| formula | symmetry | functional | result | experimental value |
|---|---|---|---|---|
| Dy2RhAg | Fm-3m | r2SCAN meta-GGA | formation enthalpy -0.6 eV per atom | - |
| CsBiTh2S6 | C2/m | the learned potential PET-MAD, at its own relaxed structure and not DFT's | MLIP-relaxed volume 36.61 Å^3/atom; MLIP formation energy (MLIP-relaxed structures) -1.700 eV per atom; formation energy with respect to competing phases, with relaxations and energies from the same ML interatomic potential 69 meV atom⁻¹ | - |
| Fe3O4F | Cc | r2SCAN+U | mean atomic volume 10 Å^3/atom | - |
| KOH | Cmc21 | r2SCAN+rVV10 | mean atomic volume 13 Å^3/atom | KOH (P21/c): volume = 14.04 Å³/atom (diffraction) |
| Li2BaSnS4 | I-42m | r2SCAN meta-GGA | formation enthalpy -1.5 eV per atom | - |
| LiHfOsBi | F-43m | DFT (PBE) | formation enthalpy -0.2 eV per atom | - |
| Mn3Os | Immm | r2SCAN meta-GGA | D_calc 10.68 g/cm^3; E_coh 4.53 eV per atom; N(EF) 0.39 per eV per atom | - |
| AcPtSb | P63/mmc | r2SCAN+rVV10 | D_calc 11.16 g/cm^3; E_coh 5.56 eV per atom; N(EF) 0.195 per eV per atom | - |